DFT results

Calculations on skutterudite rhodium triarsenide with AM05 yield an isotropic shear modulus of 79.0 GPa, an isotropic Young's modulus of 197 GPa, an isotropic Poisson's ratio of 0.249, an elastic constant C11 of 245 GPa, an elastic constant C12 of 73.7 GPa and an elastic constant C13 of 73.7 GPa.
Calculations on karrooite (magnesium dititanate) with MS2 yield an isotropic shear modulus of 77.8 GPa, an isotropic Young's modulus of 204 GPa, an isotropic Poisson's ratio of 0.308, an elastic constant C11 of 326 GPa, an elastic constant C12 of 156 GPa and an elastic constant C13 of 112 GPa. As measured, it has a Young's modulus of 241 GPa (polycrystal).
Calculations on chalcopyrite silver gallium selenide with DFT-PBEsol yield an isotropic shear modulus of 18.5 GPa, an isotropic Young's modulus of 50.4 GPa, an isotropic Poisson's ratio of 0.361, an elastic constant C11 of 79.1 GPa, an elastic constant C12 of 53.5 GPa and an elastic constant C13 of 52.0 GPa. When it is measured, the C11 is 80.1 GPa (inelastic neutron scattering), the C12 is 51.6 GPa (inelastic neutron scattering) and the C13 is 52.6 GPa (inelastic neutron scattering).
With vdW-DF2, we obtain for rock-salt calcium selenide an isotropic shear modulus of 32.1 GPa, an isotropic Young's modulus of 78.2 GPa, an isotropic Poisson's ratio of 0.218, an elastic constant C11 of 99.8 GPa, an elastic constant C12 of 19.5 GPa and an elastic constant C13 of 19.5 GPa.